DFT results

Measurements on CaAl2S4 (Fddd) find an optical gap of 4.83 eV (at 13 K, by optical absorption, on a single crystal). DFT-PBEsol predicts that CaAl2S4 (space group I-4) has a theoretical Eg (direct) of 3.84 eV. DFT-r2SCAN predicts that CaIn2Sn (space group P4/mmm) (wavelength: 499, thickness: 10) has a b* (yellowness/blueness) of 1, a CIE 1976 a,b chroma of 1, a solar absorptance of a flat surface of 19 %, a luminous transmittance in daylight (10 nm film) of 22 %, a hyperbolic bandwidth of 0.00 eV and a reflectance contrast between polarisations at 499 nm of 4 points. DFT-r2SCAN predicts that Li2MgIn3 (space group Pmma) (wavelength: 200, thickness: 10) has a lowest plasma energy Ep over electric-field directions of 6.16 eV, a R(200 nm) of 73 %, a plasmonic figure of merit −ε′/ε″ at 200 nm of 2.49, a color coordinate L* of 92, a redness (a*) of -1 and a b* (yellowness/blueness) of 6. r²SCAN, of the electrons alone, at long wavelengths gives KLiPdSb2 (space group Cmcm) a n_max − n_min of 0.767 and an optical refractive index of 4.696.